At the r²SCAN level, Rb4B4Se5S7 (P1) shows a mean atomic volume of 25 Å3/atom.
According to PET-OMat-S (machine-learned potential), NaCl-type sodium iodide has a mean atomic volume of 35 Å3/atom. Experiment gives it a volume of 33.90 Å³/atom (diffraction).
At the MACE-MPA-0 (machine-learned potential) level, zinc-blende GaP (F-43m) shows a mean atomic volume of 21 Å3/atom. As measured, GaP (F-43m) has a volume of 20.24 Å³/atom (diffraction).
At the SevenNet-0 (machine-learned potential) level, ferroelectric lithium niobate (R3c) shows a mean atomic volume of 11 Å3/atom. In experiments on it, the volume is 10.55 Å³/atom (diffraction).
At the Stillinger-Weber (force field) level, Cd3SeS2 (Cmc21) shows a mean atomic volume of 26 Å3/atom.
According to GGA-PBEsol, TiNbGe4 (F222) has a mean atomic volume of 16 Å3/atom.
At the PET-MAD-S 1.6 (machine-learned potential) level, cadmium indium selenide (CdIn2Se4) (I-42m) shows a mean atomic volume of 29 Å3/atom.
At the GGA-PBEsol level, CaAgP (P-62m) shows a mean atomic volume of 19 Å3/atom. As measured, CaAgP (P-62m) has a volume of 19.93 Å³/atom (diffraction).
According to BLYP, BST50 (BaSrTi2O6) (I4mm) has a mean atomic volume of 14 Å3/atom.
At the GGA-PBEsol level, C14 ZrMn2 (P6_3/mmc) shows a mean atomic volume of 14 Å3/atom.
At the GGA-PBE level, In3Al2GaZn3O12 (Cm) shows a mean atomic volume of 12 Å3/atom.
At the r²SCAN level, In2AlGaZn2O8 (R3m) shows a mean atomic volume of 11 Å3/atom.